[r2SCAN] Ba3Si6O12N2 in P-3: volume per atom = 13.8 A^3/atom
[r2SCAN+U] Co1 K2 O2 in Ibam, orthorhombic: volume per atom = 16.8 A^3/atom
[optB86b-vdW] Pb(AsF6)F3 in P-1: volume per atom = 13.8 A^3/atom
[r2SCAN] Nd1 P2 Rh2 in P4/nmm, tetragonal: volume per atom = 16.5 A^3/atom
[r2SCAN] Rb2Sn2O3 in C2/m: volume per atom = 23.3 A^3/atom [lab value: Rb2Sn2O3 (R-3m): volume = 23.07 Å³/atom (diffraction)]
[r2SCAN+rVV10] Cu1 La1 S2 in P21/c, monoclinic: volume per atom = 20.4 A^3/atom [lab value: volume = 20.70 Å³/atom (diffraction)]
[r2SCAN] Ge3 La3 Sc2 in P4/mmm, tetragonal: volume per atom = 28.0 A^3/atom
[r2SCAN] F7 Pb1 Sc1 in Imma, orthorhombic: volume per atom = 17.5 A^3/atom
[r2SCAN+D4] TiNF in I41md: volume per atom = 12.3 A^3/atom
[r2SCAN+rVV10] Bi1 Ca1 Hg1 O3 in P-3m1, trigonal: volume per atom = 17.3 A^3/atom
[r2SCAN] CsLiMoO4 (lithium cesium molybdate) in F-43m, cubic: volume per atom = 22.3 A^3/atom
[r2SCAN] Al2H3F3 in P1: volume per atom = 9.9 A^3/atom
[r2SCAN] elpasolite Rb2NaYF6: volume per atom = 17.2 A^3/atom [lab value: volume = 17.59 Å³/atom (diffraction)]
[r2SCAN] Ac2 Cu1 Ni1 in Fm-3m, cubic: volume per atom = 26.0 A^3/atom
[r2SCAN+rVV10] Cu9 Se6 Tl2 in P4/mmm, tetragonal: volume per atom = 18.2 A^3/atom
[PBE] BaCaPt in F-43m: volume per atom = 33.9 A^3/atom
[r2SCAN] Cu4 Pd1 Y1 in F-43m, cubic: volume per atom = 14.4 A^3/atom
[PBE] BaIrSi3 in I4mm: volume per atom = 19.5 A^3/atom
[PBEsol] Al2 Co1 Cu1 Pt4 in Amm2, orthorhombic: volume per atom = 13.5 A^3/atom
[r2SCAN] F6 Pb1 Ti1 in R-3m, rhombohedral: volume per atom = 13.2 A^3/atom
[r2SCAN] Bi1 La1 O8 P2 in I-4m2, tetragonal: volume per atom = 13.4 A^3/atom
[r2SCAN+rVV10] Cl1 F3 In1 K1 in Cmcm, orthorhombic: volume per atom = 21.1 A^3/atom
[r2SCAN+rVV10] diaspore (AlO(OH)) in Pnma: volume per atom = 7.3 A^3/atom [lab value: volume = 7.38 Å³/atom (diffraction)]
[r2SCAN] Na1 O6 Ra3 Sb1 in R-3c, rhombohedral: volume per atom = 17.7 A^3/atom